DFT results

## cubic MnCo$_4$Al$_3$ (Im$\bar{3}$m, #229)
r2SCAN meta-GGA results
maximum magnetic moment on an individual atom: 3.08 Bohr magnetons
spontaneous magnetization: 0.55 T
abs((N_↑ − N_↓)/(N_↑ + N_↓)) at E$_F$: 30 %
energy advantage of parallel spin alignment over the best alternative arrangement: 21 meV per magnetic atom

## tetragonal Cr$_2$ReO$_6$ (P4$_2$/mnm, #136)
r2SCANh results
maximum magnetic moment on an individual atom: 2.43 Bohr magnetons
spontaneous magnetization: 0.89 T
energy advantage of parallel spin alignment over the best alternative arrangement: 5 meV per magnetic atom
lab value: ordered moment 1.63 μB (for Cr, 2 K, neutron powder diffraction)

## TaCo2As3 (P-6m2)
r2SCAN+rVV10 results
remark: the magnetic order is undecided
maximum magnetic moment on an individual atom: 0.37 Bohr magnetons
spontaneous magnetization: 0.00 T
abs((N_↑ − N_↓)/(N_↑ + N_↓)) at E$_F$: 0.00 %
energy advantage of parallel spin alignment over the best alternative arrangement: -2 meV per magnetic atom

## orthorhombic NaYV$_2$O$_6$ (Pmn2$_1$, #31)
r2SCAN meta-GGA results
remark: the magnetic order is undecided
maximum magnetic moment on an individual atom: 0.82 Bohr magnetons
spontaneous magnetization: 0.22 T
abs((N_↑ − N_↓)/(N_↑ + N_↓)) at E$_F$: 100 %
energy advantage of parallel spin alignment over the best alternative arrangement: 3 meV per magnetic atom

## monoclinic TiP$_3$N$_6$ (P2$_1$, #4)
r2SCAN+rVV10 results
maximum magnetic moment on an individual atom: 0.69 Bohr magnetons
spontaneous magnetization: 0.00 T
energy advantage of parallel spin alignment over the best alternative arrangement: -3 meV per magnetic atom

## YMnBO5 (C2/c)
r2SCAN+U results
maximum magnetic moment on an individual atom: 2.43 Bohr magnetons
spontaneous magnetization: 0.00 T
energy advantage of parallel spin alignment over the best alternative arrangement: -33 meV per magnetic atom

## tetragonal CuCoIn$_2$Se$_5$ (I$\bar{4}$2d, #122)
r2SCAN+rVV10 results
maximum magnetic moment on an individual atom: 2.18 Bohr magnetons
spontaneous magnetization: 0.00 T
abs((N_↑ − N_↓)/(N_↑ + N_↓)) at E$_F$: 2 %
energy advantage of parallel spin alignment over the best alternative arrangement: -118 meV per magnetic atom

## triclinic Cs$_2$NiCoO$_4$ (P$\bar{1}$, #2)
r2SCAN+U results
maximum magnetic moment on an individual atom: 2.67 Bohr magnetons
spontaneous magnetization: 0.00 T
energy advantage of parallel spin alignment over the best alternative arrangement: -287 meV per magnetic atom

## trigonal NiPd$_2$ (P$\bar{3}$m1, #164)
r2SCAN+rVV10 results
maximum magnetic moment on an individual atom: 1.15 Bohr magnetons
spontaneous magnetization: 0.00 T
abs((N_↑ − N_↓)/(N_↑ + N_↓)) at E$_F$: 0.00 %
energy advantage of parallel spin alignment over the best alternative arrangement: -18.6 meV per magnetic atom

## triclinic Mn$_2$WO$_5$ (P1, #1)
r2SCAN+U results
maximum magnetic moment on an individual atom: 4.16 Bohr magnetons
spontaneous magnetization: 0.00 T
energy advantage of parallel spin alignment over the best alternative arrangement: -29 meV per magnetic atom

## rhombohedral Fe$_5$Ni$_2$Be$_6$ (R$\bar{3}$m, #166)
GGA-PBEsol results
maximum magnetic moment on an individual atom: 1.68 Bohr magnetons
spontaneous magnetization: 0.84 T
abs((N_↑ − N_↓)/(N_↑ + N_↓)) at E$_F$: 18 %
energy advantage of parallel spin alignment over the best alternative arrangement: 15 meV per magnetic atom

## rhombohedral Mg$_4$CdZnNiO$_7$ (R3m, #160)
r2SCAN+U results
maximum magnetic moment on an individual atom: 1.69 Bohr magnetons
spontaneous magnetization: 0.00 T
energy advantage of parallel spin alignment over the best alternative arrangement: -2 meV per magnetic atom